| crystal | symmetry | case | theory | result | experiment |
|---|---|---|---|---|---|
| Ag₂Pd₅Th | I4/mmm | - | r2SCAN | modulus of rigidity 47 GPa; Young's modulus 127 GPa | - |
| BiY₄Te₇ | P4̄m2 | - | r2SCAN+rVV10 | bulk modulus K 64 GPa | - |
| Cu₂Pt₅Ge | Pbam | - | r2SCAN | average volume per atom 14.3 A^3/atom | - |
| Ga₂SrAs₂ | P2/m | temperature: 300, bands: hse06, carriers: electrons, doping: 18 | phonons at Γ and the response to a field (r2SCAN) | static dielectric constant εs (AMSET input) 17.4; effective polar optical phonon energy ħω_po 24 meV | - |
| VAlTe₂O₈ | P2₁/c | - | r2SCAN+U+rVV10 | average volume per atom 12.7 A^3/atom | volume 13.05 Å³/atom (298 K, diffraction) |
| Ba5Ir6O18 | Im-3 | - | r2SCAN | bulk modulus K 119 GPa | - |
| Ga₈Ca₈O₁₉ | Cm | - | HSE06 | calculated band gap Eg 4.10 eV | - |
| LaGeS₃ | P2₁/c | (1 0 2̄) surface | r2SCAN | ionization potential (IP) 5.48 eV | - |
| alpha-La₂S₃ | - | - | HSE06, with r2SCAN's spin-orbit correction | calculated energy gap of the photodiode's absorbing layer 1.57 eV | - |
| BeHgS₂ | I4̄2d | temperature: 300, mass of: Hg, mass: 32.0 | Boltzmann equation in the hybrid HSE06, with Hg's mass set to 32 | orientationally averaged κph at T = 300 K from the BTE with HSE06 force constants and an artificial mass for one element 6.36 W/(m·K); phonon thermal conductivity κph in the best heat-conducting direction at 300 K from HSE06 Boltzmann transport, with the mass of one atomic species altered 6.69 W/(m·K); lowest directional κL at 300 K from the HSE06 phonon Boltzmann transport equation with one element's mass modified 5.71 W/(m·K); HSE06 BTE anisotropy factor of κ_lat (max/min over directions) at T = 300 K with the mass of one atomic species changed 1.17; mean lattice thermal conductivity κl at 300 K from HSE06 Boltzmann transport, with all elements monoisotopic and one assigned a different mass 6.39 W/(m·K); mean relative phonon linewidth at 300 K (BTE, HSE06, one element's mass changed) 2.10 % | - |
| Bi₄In₄K₃ | Immm | - | r2SCAN+rVV10 | modulus of rigidity 7 GPa; Young's modulus 19 GPa | - |
| Ti₆N | P3̄1m | (0001) surface | r2SCAN | surface formation energy 2.43 J m-2 | - |
| Sb4Te3S3 | R3m | - | r2SCAN+D4 | magnetization M 0.00 μB per atom | - |
| L21 FeCo₂Si | - | - | r2SCAN | calculated band gap Eg 0.00 eV | - |
| Ta₂BC | R3̄m | spin-orbit: if heavy | the bands' velocities (r2SCAN, with PBEsol's spin-orbit correction) | plasma frequency (r2SCAN, with any SOC correction) 5.87 eV | - |
| Mg3In | R-3m | - | r2SCAN | average volume per atom 22.2 A^3/atom | - |
| ScCu3Al2 | P63/mmc | (10-14) surface | r2SCAN | work function 4.06 eV | - |
| Ga₅As₃Te₃ | Cm | - | r2SCAN | density ρ 5.45 g/cm3; formation energy ΔEcp relative to the most competing phases 29 meV/atom; cohesive energy 3.09 eV per atom | - |
| SrZrO3 | Cmcm | - | HSE06, of the electrons alone, at long wavelengths | optical anisotropy Δn 0.014; optical refractive index 2.003 | - |
| GaBiSe₃ | P2₁/m | - | HSE06 | calculated band gap Eg 1.47 eV | - |
| 1T-ZrTe₂ | P3̄m1 | (0001) surface | r2SCAN+rVV10 | work function 5.04 eV | - |
| delafossite FeCuO₂ | - | - | r2SCAN+U | wavenumber of the softest optical phonon 123 cm^-1 | - |
| Ra₃CoC₃N₃ | P6₃/m | - | r2SCAN | maximum directional lattice thermal conductivity at 300 K from the Boltzmann transport equation with r2SCAN 4.07 W/(m·K) | - |
| Heusler Pd2HfSn | Fm-3m | - | r2SCAN | heat of formation -0.71 eV per atom | - |